| formula | space group | system | method | remark | result | measured |
|---|---|---|---|---|---|---|
| (10-10)-oriented rhombohedral V3Cr3Ge2 surface | R32, #155 | d_slab = 7.5 Å | DFT-PBEsol | - | γ_surf 2.90 J/m² | - |
| Mg3Nb6O11 | P-3m1 | Sc substituting for Mg (4-fold site), 1 in 6 | PET-MAD-S 1.6 (machine-learned potential) | - | substitution energy E_sub -1.20 eV | - |
| Rh2O3 | Pbcn | (100) surface, 10.8 Å film | hybrid DFT (HSE06) | - | mean nearest-neighbour distance 1.977 angstrom; z_max − z_min of the slab's atomic positions 9.320 angstrom; separation of the closest pair of atoms 1.952 angstrom | - |
| Na4BaAs2 | R-3m | - | r2SCAN+SOC | - | directionally averaged hole effective mass (harmonic mean) 0.384 m_e | - |
| tetragonal TiGeSe4 | I41/a, #88 | - | DFT-PBEsol | - | N(E) within ~0.4 eV of E_F 0.358 states/eV per atom | - |
| Nb3Si2 | P4/mbm | - | DFT-PBEsol | - | heat of formation -0.71 eV atom⁻¹ | - |
| monoclinic W3MoC2 | P2/m, #10 | neutral H at an interstitial site, 36-atom cell, chemical potentials of the pure elements | SOGGA | doubtful: it includes the strain energy of another functional's geometry | formation enthalpy 0.16 eV | - |
| orthorhombic Hf2Zr5MoC4N4 | Fmm2, #42 | two dopants in close proximity | DFT-PBEsol | - | N(E) within ~0.4 eV of E_F 0.276 states/eV per atom | - |
| trigonal BaInGe | P3m1, #156 | neutral vacant In site, 27-atom cell, chemical potentials of the pure elements | DFT-PBEsol | - | formation enthalpy 0.95 eV | - |
| InAl3As2Sb2 | R3m | (11-20) surface, 6.4 Å film | hybrid DFT (HSE06) | - | ionization potential 5.42 eV | - |
| SrAu4Zn6 | P-6m2 | neutral Zn-on-Au antisite (8-fold site), 33-atom cell, from the pure elements | hybrid DFT (HSE06) | doubtful: it includes the strain energy of another functional's geometry | formation enthalpy 0.59 eV | - |
| face-centered tetragonal indium | - | - | PET-MAD-S 1.6 (machine-learned potential) | doubtful: it relaxed to a cell whose proportions differ from the given one's by over 8% | V/N 26.4 Å³ per atom | volume 26.02 Å³/atom (diffraction) |